First-principles data

SrIr2Si2 (I4/mmm) was studied in LDA, where its density of states within about 0.2 eV of the Fermi level equals 0.277 states/eV per atom.
Within r2SCAN+rVV10, LaYO3 (P21/m) is found to have a theoretical band gap of 3.0 eV.
Ta3Te (Pm-3n) was studied in LDA, where its density of states within about 0.2 eV of the Fermi level equals 0.526 states/eV per atom, its shear modulus (Hill average) equals 95.81 GPa, its Young's modulus (Hill average) equals 248.4 GPa, its elastic constant C11 equals 357.1 GPa, its elastic constant C12 equals 126.3 GPa and its elastic constant C44 equals 84.58 GPa.
Within SevenNet-l3i5 (machine-learned potential), Al3PBi2 (P3m1) is found to have a formation energy of -0.1 eV/atom.
K5AuBr4 (C2/m) was studied in PET-OMAD-S (machine-learned potential), where its volume equals 35 Å³/atom.
Within HSE06, LaCuSb2 (P4/nmm) (remark: without LO-TO splitting) is found to have a highest zone-center phonon frequency of 170 cm-1.
Within SevenNet-0 (machine-learned potential), AgZnVO4 (I-4) (+1.6% (100) biaxial strain) is found to have a volume of 16 Å³/atom.
NaFeO6Br (P312) was studied in PBEsol, where its shear modulus (Hill average) equals 11.15 GPa, its Young's modulus (Hill average) equals 31.63 GPa, its elastic constant C11 equals 161.9 GPa, its elastic constant C12 equals 147.1 GPa, its elastic constant C13 equals 19.96 GPa and its elastic constant C33 equals 52.04 GPa.
Within LDA, NbAl (Fd-3m) (remark: doubtful) is found to have a mean Fermi velocity of 3.989 10⁵ m/s.
Na2LiRhH6 (P-3m1) was studied in PBEsol, where its theoretical band gap equals 2.8 eV.
Within PET-OMat-S (machine-learned potential), Ti2MoCu (P4/mmm) is found to have a lowest optical phonon at the zone centre (negative if imaginary) of 124.8 cm⁻¹.
Within PET-OMAD-S (machine-learned potential), ScSbO4 (Cmmm) is found to have a shear modulus (Hill average) of 79.87 GPa, a Young's modulus (Hill average) of 208.3 GPa, a Poisson's ratio (Hill average) of 0.304, a longitudinal speed of sound in a polycrystal of 7.267 km/s, a transverse speed of sound in a polycrystal of 3.858 km/s and an elastic Debye temperature of 562.3 K.
Pb2SnBr6 (R-3m) (P = 1 GPa) was studied in rVV10, where its volume equals 34 Å³/atom.
Pd2Si (P4/nmm) was studied in MACE-MPA-0 (machine-learned potential), where its volume equals 15 Å³/atom. Experiment gives Pd2Si (P-62m) a volume of 13.94 Å³/atom (diffraction).
Zn3Au4Sn (Im-3m) was studied in LDA, where its density of states within about 0.2 eV of the Fermi level equals 0.297 states/eV per atom.
MgScIrNi (F-43m) (at the lattice parameters of MgScIrRh) was studied in mBEEF, where its density of states within about 0.2 eV of the Fermi level equals 0.348 states/eV per atom, its mean Fermi velocity equals 5.138 10⁵ m/s, its spin polarisation near the Fermi level equals 4.03 % and its largest spin moment on one atom equals 0.493 μB.
Within r2SCAN, Ga3AlP3Sb (R3m) (on the lattice of Ga3AlP3As) (remark: without LO-TO splitting) is found to have a highest zone-center phonon frequency of 490 cm-1.
MgYLa2O (P4/mmm) was studied in PBEsol, where its resistivity times mean free path, ρλ (in the basal plane) equals 11.69 10⁻¹⁶ Ω m², its resistivity times mean free path, ρλ (along c) equals 13.77 10⁻¹⁶ Ω m², its Poisson's ratio (Hill average) equals 0.264, its longitudinal speed of sound in a polycrystal equals 4.493 km/s, its transverse speed of sound in a polycrystal equals 2.545 km/s and its elastic Debye temperature equals 290.3 K.
K2PdO2 (Immm) was studied in B3PW91, where its theoretical band gap equals 3.5 eV.
Within r2SCAN, Cu2InScO4 (P2/m) is found to have a volume of 13 Å³/atom.
NbWMo2 (Imm2) was studied in PET-OMAD-S (machine-learned potential) (remark: without LO-TO splitting), where its highest zone-center phonon frequency equals 266 cm-1.
CuAl7 (C2/m) was studied in HSE06 (remark: doubtful: it includes the strain energy of another functional's geometry), where its formation energy equals 0.0 eV/atom.
Within r2SCAN, WB4 (P63/mmc) is found to have a volume of 8 Å³/atom.
Within r2SCAN+D3(BJ), AsP5 (Cm) is found to have a mean electron effective mass of 0.29 m_e.
Within DD-r2SCANH, CClF3 (Cmc2_1) (P = 4 GPa) is found to have a theoretical band gap of 11.8 eV.
Cd5OTe4 (I-4m2) was studied in PBEsol, where its elastic Debye temperature equals 149.4 K.
Within HSE06, Y2ZnGeO6 (R-3) is found to have a volume of 11 Å³/atom.
Within r2SCAN, CuSi (Immm) is found to have a lattice constant a of 2.508 Å, a lattice constant b of 3.646 Å, a lattice constant c of 12.10 Å, a density of 5.503 g/cm³, a mean distance to the nearest neighbour of 2.416 Å and a shortest distance from Cu to its first shell of neighbours of 2.427 Å.
Within PBEsol, SrSbN (P2_1/m) is found to have a highest zone-centre vibration of the computed cell of 640.3 cm⁻¹.
Within PBEsol, Sc2In2S (R-3m) (-0.5% uniaxial strain along [11-20]) (remark: without LO-TO splitting) is found to have a highest zone-center phonon frequency of 375 cm-1.
Within PBEsol+DMFT, L12 VPt3 (-2% [111] uniaxial strain) is found to have a largest lasting moment of a d shell in the paramagnet of 1.341 μB, a largest instantaneous moment of a d shell of 2.212 μB and a mass enhancement of the quasiparticles of 2.070.
SrCaBi2F10 (C2) was studied in SOGGA, where its hole mass (harmonic mean over directions) equals 2.216 m_e.